crystal, symmetry, method, V/N [Å3/atom], experiment
SrClF, F-43m, GGA-PBEsol, 22, SrClF (P4/nmm): volume 19.74 Å³/atom (diffraction)
tetragonal C2HfNb, P4/mmm, GGA-PBE, 12, -